Simulation summary

the study of doping limits (r²SCAN, against HSE06's band edges) run on Rb₂CaSe₂O₆ in R3̄m finished: n-type doping limit (E_CBM − E_F) = 2.26 eV, lowest Fermi level attainable by p-type doping, referenced to the VBM = 0.34 eV
r²SCAN+rVV10 run on PrCsSe₂ in R3̄m finished: theoretical density = 5.16 g/cc, E_hull (compound itself excluded from the hull) = -121 meV/atom
HSE06 run on CdAg₂GeTe₃Se in Cm finished: calculated min. direct gap = 0.61 eV, calculated band gap with SOC = 0.44 eV
r²SCAN run on Nb₂Mg₃O₈ in C2/c finished: theoretical density = 4.48 g/cc, E_hull (compound itself excluded from the hull) = 29 meV/atom, cohesive energy per atom = 6.10 eV per atom
r²SCAN run on Ag₁₇Pt₉Sb in R3m finished: theoretical density = 13.75 g/cc, E_hull (compound itself excluded from the hull) = 39 meV/atom, cohesive energy per atom = 3.84 eV per atom, total density of states (TDOS) at E_F = 0.40 per eV per atom
r²SCAN run on Nb₄LiS₈ in R3m finished: calculated bandgap = 0.00 eV
G0W0 from r²SCAN run on ordered ZnSe₀.₈S₀.₂ in I4̄, against: water finished: calculated G0W0 band gap = 2.90 eV; vs experiment: ZnSe0.8S0.2 (P63mc): band gap 2.84 eV (nanostructure, UV-vis absorption edge)
r²SCAN run on Th₅Gd(001) surface in Cmmm finished: surface energy per unit area = 1.12 J/m^2